Computed values

vdW-DF3-opt2 run on Bi₂Fe₄O₉ (Pbam) finished: volume per atom = 13 Å³ per atom [observed: volume 13.43 Å³/atom (diffraction)]
BLYP run on vacancy-ordered double perovskite Rb₂SnBr₆ finished: volume per atom = 41 Å³ per atom
HSE06 hybrid DFT run on inverse spinel CoFe₂O₄ (Imma) finished: volume per atom = 10 Å³ per atom
RPBE run on olivine-type Tm₂ZnS₄ finished: volume per atom = 24 Å³ per atom [observed: volume 23.21 Å³/atom (diffraction)]